DFT results

With LDA, we obtain for the (1 1 0) facet of fluorite cadmium(II) fluoride in Fm-3m (film 3.8 angstroms in thickness) a VBM depth below vacuum of 8.26 eV. Experiment gives CdF2 (Fm-3m) an ionisation energy of 11.7 eV (photoemission threshold, UPS).
With rev-vdW-DF2, we obtain for a two-dimensional (2D) nanosheet of alpha-germanium monoselenide (3L) a VBM depth below vacuum of 4.72 eV. Measurements on GeSe (orthorhombic layered, Pnma) find an ionisation energy of 5.48 eV (XPS).
With PBE0@PBE, we obtain for the (11-20) facet of ZnHgSSe in R3m (film 8.1 angstroms in thickness) a VBM depth below vacuum of 6.72 eV.
With PBE, we obtain for the (1 1 0) facet of PbSnTe2 in P4/mmm (film 9.7 angstroms in thickness) a VBM depth below vacuum of 4.18 eV.